Na4USe5 [I4/m]
functional: r²SCAN
enthalpy of formation: -1.31 eV/atom

perovskite YRuO3
functional: HSE
calculated smallest valence-to-conduction band separation at the same k-point: 1.83 eV
experiment: band gap 0.07 eV (temperature dependence of resistivity)

MgHg2 [I4/mmm]
functional: r²SCAN
net magnetization: 0.00 μ_B/atom

HgCdO2 [C2/m], (11-1) surface
functional: r²SCAN+rVV10
ionisation energy: 5.48 eV

Ca2MgO3 [P-3m1], interstitial O
functional: the study of a defect (r²SCAN, against HSE06's band edges)
formation energy of the defect with the Fermi level at mid-gap, under growth conditions that favour it: 2.43 eV
interstitial formation energy at mid-gap (elemental reference): 1.33 eV

InTi5N4 [P63/mmc]
functional: r²SCAN
bulk modulus: 213 GPa

PtAsS [Pca21]
functional: r²SCAN
modulus of rigidity: 37 GPa
Young's modulus E: 101 GPa

BaMnAsF [P4/nmm]
functional: a learned potential, on slabs that it relaxed and DFT didn't
average surface energy of the equilibrium crystal shape from slabs relaxed with a machine-learned potential rather than DFT: 0.64 J/m^2
percentage area of the dominant form in the equilibrium habit, from slabs optimised with a machine-learned interatomic potential and not DFT: 96 %
flatness of the Wulff construction from slabs optimized with a machine-learned interatomic potential and not with DFT: 1.238
Wulff shape elongation (MLIP-relaxed slabs, no DFT relaxation): 1
sphericity Ψ of the Wulff construction from slabs optimized with a machine-learned interatomic potential and not with DFT: 0.85

NaCuTiS3 [Pnma], (100) facet
functional: r²SCAN+rVV10
electron affinity (semilocal DFT): 3.12 eV
VBM depth below vacuum (semi-local functional): 3.38 eV

Ti3ZnN [Pm-3m]
functional: r²SCAN
modulus of rigidity: 100 GPa
Young's modulus E: 251 GPa

CdIn4Bi4S [R3m], neutral S vacancy, S-rich
functional: r²SCAN+rVV10
E_form: 1.93 eV

Cu4MnTe4 [P-3m1], (0001) facet
functional: r²SCAN+rVV10
vacuum work function: 5.07 eV

thortveitite-type Sc2Ge2O7 [C2/m], interstitial Al
functional: r²SCAN
remark: with one Ge atom pushed out of its site, with the framework broken
Al binding energy (one added atom): 0.05 eV

CeRuRh [Imma], (121) facet
functional: r²SCAN
vacuum work function: 3.26 eV

diniobium carbide (Nb2C) [P-3m1]
functional: r²SCAN+D4
bulk modulus: 234 GPa

UPu6O12 [R-3]
functional: r²SCAN
volume per atom: 15.2 Å3/atom